{"formula": "Ti2ZnN", "sg": "P6_3/mmc", "xc": "MS0", "density of states N(E) averaged over approximately E_F ± 0.2 eV [states/eV per atom]": 0.494}
{"formula": "Ca2Ag2PbSn3", "sg": "Cm", "case": "at 0.5 GPa", "xc": "DFT-r2SCAN", "density of states N(E) averaged over approximately E_F ± 0.2 eV [states/eV per atom]": 0.300}
{"formula": "Ti3S5Se", "sg": "P3m1", "case": "using the Mo3S5Se cell parameters", "xc": "rev-vdW-DF2", "density of states N(E) averaged over approximately E_F ± 0.2 eV [states/eV per atom]": 0.387}
{"formula": "L10 CoPt", "sg": "P4/mmm", "case": "-0.75% biaxial strain in the (001) plane", "measured": "CoPt (P4/mmm): ordered moment = 1.7 μB (for Co, on a powder)", "xc": "DFT-HSE06", "density of states N(E) averaged over approximately E_F ± 0.2 eV [states/eV per atom]": 0.389, "spin polarization near E_F [%]": -44.28, "max. atomic spin moment m_s [μB]": 2.317}